FeNO2F6 in Cmmm, #65 (external pressure of 6 GPa) was studied in rVV10 (remark: without LO-TO splitting), where its highest optical phonon frequency at Γ equals 2325 cm⁻¹. Within r2SCAN meta-GGA, AgCu2Ga in P4/mmm, #123 is found to have a volume of 13.8 Å^3/atom. Within DFT (PBEsol), Zr2Co in I4/mcm is found to have a ΔH_f of -0.29 eV/atom. Experimentally, Zr2Co (I4/mcm) has a formation enthalpy of -79.3 kJ/mol, or -0.274 eV per atom (by direct synthesis calorimetry). Within r2SCAN meta-GGA, MnFe3 in Pm-3m, #221 is found to have a net magnetic moment μ of 3.03 Bohr magnetons per atom.